Calculated properties

| Formula | Symmetry | Case | Method | Atomic volume [Å3/atom] | expt. |
|---|---|---|---|---|---|
| PtCuSn2 | P-3m1 | -0.8% (0001) biaxial strain | GGA-PBEsol | 19.1 | - |
| ScInN2 | P4/mmm | under uniaxial strain of +0.5% in the [001] direction | PET-MAD-S 1.6 (machine-learned potential) | 12.0 | - |
| Fe5CdO8 | F-43m | at 6 GPa | GGA-PBE | 11.1 | - |
| HgIn2Se4 | I-4 | -0.75% (001) biaxial strain | GGA-PBE | 30.3 | unstrained HgIn2Se4 (I-4): volume 28.00 Å³/atom (diffraction) |
| Sc2InAlO6 | R3 | at 6 GPa | AM05 | 10.8 | - |
| Tl4V2O7 | P-3m1 | +2% uniaxial strain along [1-100] | GGA-PBE | 19.6 | unstrained Tl4V2O7 (P-3m1): volume 18.17 Å³/atom (293 K, diffraction) |
| Zr3Ti3C2N4 | Cm | under uniaxial strain of +3% in the [010] direction | r²SCAN | 11.3 | - |
| TiSn3S7Se | P3m1 | -0.8% uniaxial strain along [1-100] | PBE+D3(BJ) | 22.0 | - |
| ZnSnO3 | R3m | - | r2SCAN+D3(BJ) | 11.7 | - |
| stannite Cu2ZnSnS4 | - | +0.8% (100) biaxial strain | RPBE | 21.9 | unstrained Cu2ZnSnS4 (I-4): volume 20.02 Å³/atom (293 K, diffraction) |
| C14 Laves phase TiFe2 | - | under uniaxial strain of +1% in the [11-20] direction | EAM (force field) | 13.3 | unstrained TiFe2 (P63/mmc): volume 13.00 Å³/atom (diffraction) |
| orthorhombic BaPbO3 | - | initialized in the C2/m phase | GGA-PBE | 17.0 | volume 15.44 Å³/atom (diffraction) |
| zinc-blende GaP | F-43m | - | GFN1-xTB (tight binding) | 22.5 | volume 20.24 Å³/atom (diffraction) |
| Se | C2/m | at 4.5 GPa | SevenNet-0 (machine-learned potential) | 21.9 | Se (P21/c) at ambient pressure: volume 30.28 Å³/atom (diffraction) |
| YRu3Si2 | P6/mmm | - | SevenNet-l3i5 (machine-learned potential) | 16.3 | - |
| tetragonal BaTiO3 | P4mm | - | GGA-PBE | 13.4 | volume 12.86 Å³/atom (diffraction) |
| bcc W | - | - | GGA-PBEsol | 15.7 | volume 15.85 Å³/atom (diffraction) |
| Ti3NbSi2Ge2 | Pmmm | at 16 GPa | r²SCAN | 14.1 | - |
| TaNbCN | R-3m | R-3m site ordering, fraction of unlike pairs = 38% | GGA-PBEsol | 10.8 | - |
| Ge3Si | P-4m2 | under uniaxial strain of +1.5% in the [100] direction | GGA-PBE | 23.2 | - |
| GeSi2P4 | P21/m | - | PET-OMat-S (machine-learned potential) | 22.6 | - |
| Ge2Sb2Se2Te3 | Cm | -0.75% (100) biaxial strain | r²SCAN | 29.6 | - |
| La2RuAlO6 | P4/mmm | - | SevenNet-0 (machine-learned potential) | 11.9 | - |
| NaLiFe2Bi2 | P4mm | - | GGA-PBEsol | 21.4 | - |